Simulation summary

- Sr2SbBr (P4/mmm): GGA-PBEsol C44 12.56 GPa, Hill-averaged Poisson ratio 0.243, longitudinal sound speed in the polycrystalline material 3.537 km/s, transverse elastic wave velocity in the polycrystal 2.060 km/s, Debye temperature derived from elastic moduli 209.0 K
- Zn4Cu6VTa (I4/mmm), applied [110]–[001] shear of +1.2%: GGA-PBEsol theoretical E_gap 0.0 eV
- Mg2CaNAs (P4/mmm): MS2 cell volume per atom 17 Å³/atom
- Cu2BeBrCl3 (Cm), ε_biax = -2.4% in the (010) plane, all other strains zero: GFN1-xTB (tight binding) theoretical E_gap 3.2 eV
- Al5As2Sb3 (I-4m2): r2SCAN meta-GGA cell volume per atom 27 Å³/atom
- MoNb4CN4 (P3m1): GGA-PBEsol lowest zone-center optical phonon frequency (negative if imaginary) 109.8 cm^-1, basal-plane ρe-ph at 300 K 24.89 μΩ-cm, e-ph resistivity at 300 K (I ∥ c) 1559 μΩ-cm, total EPC strength λ 0.210, electron mean free path λ (300 K) 7.337 nm
- HfNiP (P-6m2): GGA-PBEsol cell volume per atom 14 Å³/atom
- ZnHgMgSe3 (P3m1), biaxial ε∥ = -3%, (11-20) plane: Hartree-Fock (remark: without LO-TO splitting) maximum zone-center phonon frequency (no LO-TO splitting) 315 cm^-1
- LiNaTe (P-62m): N12 electron band mass 0.19 m_e
- Ca4N2ClI (R-3m), biaxial ε∥ = -1.2%, (11-20) plane: HSE06 hybrid DFT lowest zone-center optical phonon frequency (negative if imaginary) 65.23 cm^-1
- AlGa3PSb3 (Cm), ε_biax = +2% in the (010) plane, all other strains zero: r2SCAN meta-GGA lowest zone-center optical phonon frequency (negative if imaginary) 54.36 cm^-1
- In5RuY (P4/mmm): HISS+SOC cell volume per atom 23 Å³/atom
- TaKN2 (I-42d): GW (G₀W₀@r²SCAN) theoretical E_gap 3.7 eV; vs lab value: TaKN2 (Pbca): band gap 2.5 eV (powder, diffuse reflectance)
- GaAlRu2 (P4/mmm): r2SCAN meta-GGA density ρ 9.289 g/cm³, avg. NN distance rNN 2.589 angstrom, lattice parameter along the a axis 4.220 angstrom, lattice constant c 3.000 angstrom, mean distance d_avg of the 8 nearest atoms from the Ru site 2.589 angstrom
- NiPtRuTa (Pmmm): r2SCAN meta-GGA D(E) averaged from about 0.2 eV below to about 0.2 eV above EF 0.759 states/eV per atom, Fermi-surface average of vF 2.837 10⁵ m/s, free-carrier plasma energy averaged over all directions 4.285 eV, directionally averaged resistivity–mean free path product 10.98 10⁻¹⁶ Ω m²
- Cd3Pt4Li (I4/mmm): GGA-PBEsol D(E) averaged from about 0.2 eV below to about 0.2 eV above EF 0.306 states/eV per atom, G_Hill 56.67 GPa, Young's modulus E in the Hill approximation 151.6 GPa, C11 207.8 GPa, C12 130.8 GPa, C13 132.0 GPa